alpha-Al2O3 | r2SCAN | cell volume per atom: 8.5 Å³ per atom [experiment: volume 8.47 Å³/atom (diffraction)]
Ti2WB2 (No. 65) | r2SCAN | cell volume per atom: 11.5 Å³ per atom